Simulation summary

Compound; Space group; System; Theory; Remark; Result; experiment
BaSb3; C2/m, No. 12; Sn_Sb (3-fold site), 1 out of 24; HSE; -; substitution energy E_sub 0.11 eV; -
Th2PAsO; P2/m; -; TASK; doubtful: the gap is so narrow that the bands may be inverted; m_e* 0.56 m_0; -
MnGaGe; P4/nmm; Zn substituting for Mn, 1 in 8; r²SCAN; -; "unit cell dimension a 4.043 Å; c-axis length 5.895 Å; mean dopant–neighbour distance over the 12 closest atoms 2.725 Å; lattice volume change on a per-atom basis 0.365 %"; -
BrI3O2Y4; Cm, No. 8; -; r2SCAN+D3(BJ); -; ΔE_mix vs. C2/m Y2OBr2 and C2/m Y2OI2 1.587 meV/atom; -
Ca9In4N; P-1; neutral N interstitial, 28-atom cell, from the pure elements; N12; doubtful: it includes the strain energy of another functional's geometry; ΔE_f -1.07 eV; -
Ca2Cu4P5Pd2; I4/mmm, No. 139; V_Ca^{0}, simulation box of 26 atoms; GGA-PBEsol; -; average DOS within approximately ±0.4 eV of the Fermi level 0.347 states/eV per atom; -
LiPbYb; -; (11-20)-oriented film, thickness t ≈ 10 Å; HISS; doubtful: this k-mesh is coarse for a metal; work function 3.61 eV; -
Fe4WZn; F-43m, No. 216; Fe_Zn^{0}, simulation box of 24 atoms; HSE; -; "average DOS within approximately ±0.4 eV of the Fermi level 0.396 states/eV per atom; near-E_F spin polarization 12.66 %; total spin magnetic moment of the cell 39.18 μ_B; maximum site-projected spin moment 3.327 μ_B"; -
GeNiTa2; P2_1/m, No. 11; -; r²SCAN; -; "unit cell dimension a 5.114 Å; b-axis lattice constant 3.606 Å; c-axis length 7.058 Å; calculated density 13.40 g cm⁻³; average nearest-neighbour interatomic distance 2.451 Å; conventional-cell β 110.1 °"; -
YHOS; P21/m; (010) surface, 5.8 Å film; HSE; -; IP 5.43 eV; -
MgMn5O8; I-4m2, No. 119; Mo_Mn (site 1 of 2), 1 out of 10; GGA-PBEsol; "not the ground state; doubtful: the moment doesn't fit the electron count, so bands are partly filled on this k-mesh"; "total spin magnetic moment of the cell 36.88 μ_B; maximum site-projected spin moment 4.320 μ_B"; -
C4Hf3Si2W3; P3m1, No. 156; Nb_Hf (site 2 of 3), Nb doping level: 11.1%; HSE; doubtful: the cells may differ in a second way, such as a distortion that only some of them made, so their differences needn't come from the stated change; average DOS within approximately ±0.4 eV of the Fermi level 0.267 states/eV per atom; -
kesterite Cu2GeS4Zn; I-4, No. 82; In_Zn, 1 out of 4; GGA-PBEsol; -; "calculated largest energy gap near the Fermi level 0.315 eV; calculated gap between the highest occupied and lowest unoccupied levels 0.000 eV"; undoped Cu2GeS4Zn (I-4): band gap = 2.25 eV (single crystal, spectroscopic ellipsometry at room temperature)
AlIn5Sb6; P31m, No. 157; -; PET-OMAD-S+D3(BJ) (machine-learned potential); -; "longitudinal sound speed in the polycrystalline material 3.590 km s⁻¹; shear sound speed (polycrystalline) 1.845 km s⁻¹; θ_D from elastic constants 193.1 K"; -
O4SiZn2-II; -; Ti_Si, 1 out of 4; HSE; -; "calculated largest energy gap near the Fermi level 4.780 eV; calculated gap between the highest occupied and lowest unoccupied levels 4.780 eV"; undoped O4SiZn2 (willemite, R-3): band gap = 5.4 eV
Fe4Ti3Zr; P4/mmm, No. 123; V_Ti^{0} (site 3 of 3), simulation box of 32 atoms; GGA-PBEsol; doubtful; average DOS within approximately ±0.4 eV of the Fermi level 0.631 states/eV per atom; -
AsCsCu; C2/m, No. 12; Cu_As^{0}, simulation box of 36 atoms; GGA-PBEsol; -; average DOS within approximately ±0.4 eV of the Fermi level 0.594 states/eV per atom; -
Al8BaCa3; Cm, No. 8; Sn_Al (site 2 of 4), 1 out of 24; SG4; -; average DOS within approximately ±0.4 eV of the Fermi level 0.509 states/eV per atom; -
DyAgSi; P-62m; -; HSE; -; calculated bandgap energy 0.00 eV; -
MgO2Zn; Pmm2, No. 25; V_Zn^{0} (site 1 of 3), simulation box of 32 atoms; r²SCAN; -; "total spin magnetic moment of the cell 2 μ_B; maximum site-projected spin moment 0.407 μ_B"; -
AsNaS2(001) surface; C2/c, No. 15; slab thickness = 11.0 Å; vdW-DF2; -; calculated bandgap energy 1.25 eV; bulk AsNaS2 (P21/c): band gap = 2.23 eV
Co4KRbSe4; Cmmm, No. 65; -; r²SCAN; doubtful: it relaxed to a cell whose proportions differ from the given one's by over 8%; "average DOS within approximately ±0.4 eV of the Fermi level 0.503 states/eV per atom; near-E_F spin polarization -56.66 %; maximum zone-centre vibrational frequency of the computational cell 223.8 cm-1; maximum site-projected spin moment 2.228 μ_B; ΔE_mix vs. I4/mmm RbCo2Se2 and I4/mmm KCo2Se2 2.298 meV/atom"; -
Au2IrZn5; I4/mmm, No. 139; -; HSE; -; calculated bandgap energy 0.00 eV; -
CuLa2O6Pd; -; (11-20)-oriented film, approximately 8 Å thick, with Se on the outermost O sites; PBEsol+U; doubtful: a missing or small moment may come from starting with too little spin, or none; work function 6.28 eV; -
As2IrLaRh(100) surface; P4/nmm, No. 129; slab thickness = 6.5 Å; MACE-MPA-0 (machine-learned potential); -; E_surf 0.91 J m-2; -
Al4Ga3La2Zn; P-4m2, No. 115; Si_Ga (5-fold site), 1 out of 12; HISS; -; average DOS within approximately ±0.4 eV of the Fermi level 0.332 states/eV per atom; -
Cu2GaPdSc4(10-10) surface; R-3m, No. 166; slab thickness = 4.0 Å; GGA-PBEsol; -; E_surf 1.57 J m-2; -
CaNiPN; -; (100) film, about 7 Å thick (on the ordered crystal's own axes); r²SCAN; -; work function 3.26 eV; -
O2Te; Ima2, No. 46; -; MS1; -; heat of formation -1.06 eV atom⁻¹; O2Te (P41212): formation enthalpy = -77.3 kcal/mol (298 K)
AgAuCa4N2; Amm2, No. 38; -; GGA-PBEsol; -; "Hill-averaged shear modulus G_H 35.80 GPa; Hill Young's modulus E_H 90.04 GPa; Poisson's ratio (Voigt–Reuss–Hill average) 0.258; longitudinal sound speed in the polycrystalline material 4.553 km s⁻¹; shear sound speed (polycrystalline) 2.601 km s⁻¹; θ_D from elastic constants 320.6 K"; -
Mg4SrZn; Pmma, No. 51; Mg_Sr^{0}, simulation box of 48 atoms; r²SCAN; -; average DOS within approximately ±0.4 eV of the Fermi level 0.443 states/eV per atom; -
Co3Fe4(0001) surface; R-3m, No. 166; slab thickness = 17.0 Å; LDA; -; net magnetization 2.25 μ_B/atom; -